3R-MoSSe was studied in GFN1-xTB (tight binding) (remark: doubtful: it relaxed to a cell whose proportions differ from the given one's by over 8%), where its volume equals 19 Å3/atom.
ordered CaSe<sub>0.8</sub>Te<sub>0.2</sub> in I4/m was studied in SevenNet-l3i5 (machine-learned potential), where its enthalpy of formation equals -1.9 eV atom⁻¹.
Within r²SCAN, alpha-zinc pyrovanadate (ε_[001] = -1%, uniaxial) is found to have a static ε<sub>r</sub> of 9. Experimentally, unstrained Zn2V2O7 (C2/c) has a static permittivity of 9.67 (polycrystal, microwave dielectric measurement).
ordered Cd<sub>0.2</sub>Mg<sub>0.8</sub>O in I-4m2 (under +4.5% shear between [001] and [100]) was studied in DFT-LDA, where its calculated energy band gap equals 1.9 eV.